Calculated properties

compound	symmetry	case	experiment	functional	remark	result
Hf2GeSiO8	P-4m2, tetragonal	-	-	PBEsol	-	hole mass (harmonic mean over directions) 3.192 m_e
Ga6Pt2Mo2Nb	Cm, monoclinic	-	-	PBEsol	-	theoretical band gap 0.00 eV
Mg4WTe3O16	C2	-2% biaxial strain in the (001) plane	-	HSE06	-	longest distance from Te to its first shell of neighbours 2.003 Å; strain normal to the (001) plane 1.147 %
In3ScC3	P63/mmc, hexagonal	-	-	optB86b-vdW	-	theoretical band gap 0.43 eV
Nb3HfC3Si	R3m, rhombohedral	-	-	mBEEF	-	density of states within about 0.2 eV of the Fermi level 0.444 states/eV per atom
Zn5Be2S7	R3m, rhombohedral	(0001) in-plane biaxial strain of +3%, no out-of-plane cell relaxation	-	PBEsol+D4	-	electron effective mass 0.22 m_e
TiZr3C2Ge2	P3m1, trigonal	-	-	PBEsol+DMFT	-	largest lasting moment of a d shell in the paramagnet 0.066 μB; largest instantaneous moment of a d shell 1.548 μB; mass enhancement of the quasiparticles 1.029
Ti8Co3Ag	P4/mmm	-	-	PET-OMat-S (machine-learned potential)	without LO-TO splitting	highest zone-center phonon 329 cm-1
MnTiCl6	R-3	-	-	PBEsol	-	volume 21.6 Å³/atom
WZrCSi	R3m, rhombohedral	-	-	r2SCAN	-	lattice constant a 3.272 Å; lattice constant c 18.84 Å; density 8.988 g/cm³; mean distance to the nearest neighbour 2.301 Å
Sr3Ge2O7	I4/mmm, tetragonal	-	-	HSE06	-	theoretical band gap 3.42 eV
Ni2RuMgC	P4/mmm, tetragonal	-	-	MACE-MPA-0 (machine-learned potential)	-	elastic constant C44 56.61 GPa; Poisson's ratio (Hill average) 0.322; longitudinal speed of sound in a polycrystal 6.096 km/s; transverse speed of sound in a polycrystal 3.121 km/s; elastic Debye temperature 457.7 K
C3H3IN2O3	P21/m, monoclinic	under 4.5 GPa	-	r²SCANh	-	theoretical band gap 3.13 eV
In2Ba3O6	I4/mmm, tetragonal	-	volume 17.29 Å³/atom (diffraction)	PBEsol	-	volume 17.1 Å³/atom
CuAg7	P4/mmm, tetragonal	biaxially strained by +1% in the (110) plane	-	EAM (force field)	-	volume 16.5 Å³/atom
Pd3S	Cmcm, orthorhombic	-3% [100] uniaxial strain	-	PBEsol	-	volume 15.1 Å³/atom
PtPd2Ni6	C2/m	-	-	PET-OMat-S (machine-learned potential)	-	shear modulus (Hill average) 70.93 GPa; Young's modulus (Hill average) 189.7 GPa; Poisson's ratio (Hill average) 0.337; longitudinal speed of sound in a polycrystal 5.067 km/s; transverse speed of sound in a polycrystal 2.511 km/s; elastic Debye temperature 361.9 K
FeInB2O6	R-3, rhombohedral	up-up-down spin configuration	-	LDA+U	-	magnetic moment 0.17 μB/atom
Zr4HfN4	I4/m, tetragonal	-	-	PBEsol	-	volume 13.0 Å³/atom
PtZrSi	Pnma, orthorhombic	+3.6% [100] uniaxial strain	unstrained PtZrSi (Pnma): volume 16.17 Å³/atom (295 K, diffraction)	MACE-MPA-0 (machine-learned potential)	-	volume 16.8 Å³/atom
AlHg2LiSe4	I-4, tetragonal	-	-	r2SCAN	-	electron effective mass 0.16 m_e
C50H48N6O2	P-1, triclinic	-	-	LDA	doubtful	electron effective mass 1.44 m_e
Ru5Pt2Ni	R-3m	-	-	SCAN+rVV10	doubtful: it includes the strain energy of another functional's geometry	formation energy 0.38 eV/atom
CuCd2GaS4	I-42m	-	-	PBEsol	-	electron effective mass 0.10 m_e